{"formula": "KO3Cl", "sg": "No. 160", "xc": "PET-MAD-S 1.6 (machine-learned potential)", "remark": "doubtful: it relaxed to a cell whose proportions differ from the given one's by over 8%", "volume [Å³ per atom]": 16.3, "expt.": "KO3Cl (P21/m): volume = 17.05 Å³/atom (diffraction)"}
{"formula": "TiSiC2", "sg": "Pm", "case": "Pm order with 67% unlike pairs", "xc": "DFT-PBEsol", "volume [Å³ per atom]": 11.6}
{"formula": "Bi2TiAlO6", "sg": "Fm-3m", "xc": "DFT-PBEsol", "volume [Å³ per atom]": 11.3}
{"formula": "Sn3SiGe4", "sg": "No. 156", "xc": "PET-OMAD-S+D3(BJ) (machine-learned potential)", "volume [Å³ per atom]": 25.8}
{"formula": "Ge3Si7", "sg": "No. 8", "xc": "DFT-PBE", "volume [Å³ per atom]": 21.4}
{"formula": "InGa3S4", "sg": "No. 156", "xc": "PBE+D3(BJ)", "volume [Å³ per atom]": 22.6}
{"formula": "In3P2As", "sg": "No. 156", "case": "+1.5% isotropic strain within the (0001) plane", "xc": "GFN1-xTB (tight binding)", "volume [Å³ per atom]": 27.5}
{"formula": "AuCuCo2As2", "sg": "No. 115", "xc": "DFT-PBE", "volume [Å³ per atom]": 14.6}